cubic barium fluoride, at a pressure of 7.5 GPa by PET-OMAD-S (machine-learned potential) => cell volume per atom 17.6 Å³/atom; vs measured: BaF2 (Fm-3m) at ambient pressure: volume = 19.86 Å³/atom (diffraction)
B2NP [Cm], +0.75% uniaxial strain along [010] by GFN1-xTB (tight binding) => cell volume per atom 9.9 Å³/atom
VWC [Pmn2₁] by DFT-PBEsol => cell volume per atom 11.4 Å³/atom
ordered Ge₀.₁₂₅Si₀.₈₇₅ [R3m] by GFN1-xTB (tight binding) => cell volume per atom 22.2 Å³/atom
rhombohedral antimony [R3̄m], biaxial ε∥ = +1%, (0001) plane by vdW-DF-cx => cell volume per atom 31.4 Å³/atom; vs measured: unstrained Sb (R-3m): volume = 30.20 Å³/atom (diffraction)
RbLaO₂ [R3̄m], at a pressure of 5 GPa by DFT (LDA) => cell volume per atom 17.8 Å³/atom; vs measured: RbLaO2 (R-3m) at ambient pressure: volume = 19.82 Å³/atom (diffraction)
cubic aluminium phosphide by DFT (r2SCAN) => cell volume per atom 20.6 Å³/atom
indium(I) bromide [Cmcm] by DFT-PBE => cell volume per atom 33.3 Å³/atom; vs measured: volume = 32.67 Å³/atom (diffraction)
cubic zinc sulphide, +0.75% axial strain in the [111] direction by DFT-PBEsol => cell volume per atom 19.2 Å³/atom; vs measured: unstrained ZnS (F-43m): volume = 19.09 Å³/atom (diffraction)
6H-SiC [P63mc], -1.5% uniaxial strain along [0001] by DFT-PBEsol => cell volume per atom 10.2 Å³/atom; vs measured: unstrained SiC (6-layer polytype, P63mc): volume = 10.36 Å³/atom (diffraction)
Cu₃Ir [Pm3̄m] by PET-OMAD-S (machine-learned potential) => cell volume per atom 12.1 Å³/atom
KMgAs [P4/nmm] by revTPSS => cell volume per atom 27.1 Å³/atom
ScInAlN₃ [P3m1] by DFT-PBEsol => cell volume per atom 10.7 Å³/atom
tetragonal rutile stannic oxide, at a pressure of 6 GPa by vdW-DF-cx => cell volume per atom 12.3 Å³/atom; vs measured: SnO2 (P42/mnm) at ambient pressure: volume = 11.92 Å³/atom (diffraction)
ScAuGe [P63mc] by DFT-PBEsol => cell volume per atom 18.2 Å³/atom; vs measured: volume = 18.34 Å³/atom (diffraction)
beryllium [P6₃/mmc], +1.2% axial strain in the [0001] direction by DFT-PBEsol => cell volume per atom 7.9 Å³/atom; vs measured: unstrained Be (P63/mmc): volume = 8.11 Å³/atom (diffraction)
NaCl-type strontium selenide by DFT-PBEsol => cell volume per atom 29.9 Å³/atom; vs measured: volume = 30.23 Å³/atom (diffraction)
zinc-blende SiGe [F-43m], +1% biaxial strain in the (001) plane by DFT-PBEsol => cell volume per atom 21.5 Å³/atom
CoAl4 [I4/m] by DFT (LDA) => cell volume per atom 13.4 Å³/atom
hexagonal zinc telluride [P6₃mc] by DFT-PBE => cell volume per atom 29.3 Å³/atom; vs measured: volume = 27.59 Å³/atom (diffraction)
ordered In₀.₅Ga₀.₅N [P4̄m2], biaxial ε∥ = -1%, (110) plane by DFT-PBEsol => cell volume per atom 13.2 Å³/atom
osmium dioxide [P4₂/mnm], at a pressure of 10 GPa by DFT (r2SCAN) => cell volume per atom 10.3 Å³/atom; vs measured: OsO2 (P42/mnm) at ambient pressure: volume = 10.75 Å³/atom (diffraction)
D019 MoRh₃ [P6₃/mmc] by CHGNet 0.3.0 (machine-learned potential) => cell volume per atom 14.5 Å³/atom; vs measured: volume = 14.02 Å³/atom (diffraction)
Heusler ScPd₂Sn [Fm3̄m] by DFT (r2SCAN) => cell volume per atom 17.5 Å³/atom; vs measured: volume = 17.19 Å³/atom (diffraction)
KTaO3 [Pm-3m], -3.6% biaxial strain in the (001) plane by DFT-PBE => cell volume per atom 12.3 Å³/atom; vs measured: unstrained KTaO3 (Pm-3m): volume = 12.69 Å³/atom (298 K, diffraction)
β-LiAl [Fd-3m], -2% biaxial strain in the (001) plane by DFT-PBEsol => cell volume per atom 15.5 Å³/atom
HfSiC₂ [P3m1], biaxial ε∥ = -0.8%, (0001) plane by revPBE => cell volume per atom 13.5 Å³/atom
wurtzite zinc(II) oxide [P6₃mc], at a pressure of 4 GPa by PET-OMAD-S (machine-learned potential) => cell volume per atom 11.5 Å³/atom; vs measured: ZnO (P63mc) at ambient pressure: volume = 11.90 Å³/atom (298 K, diffraction)
MoSi₂C₃ [P3m1] by r2SCAN+SOC => cell volume per atom 11.2 Å³/atom
Ca₄S₃O [Pm3̄m] by DFT-PBE => cell volume per atom 21.3 Å³/atom
fluorite calcium fluoride, biaxial ε∥ = -1%, (111) plane by PBE+D3 => cell volume per atom 13.8 Å³/atom; vs measured: unstrained CaF2 (Fm-3m): volume = 13.59 Å³/atom (298 K, diffraction)
NaCl-type strontium sulphide, -1.2% axial strain in the [111] direction by DFT (LDA) => cell volume per atom 25.6 Å³/atom; vs measured: unstrained SrS (Fm-3m): volume = 27.14 Å³/atom (diffraction)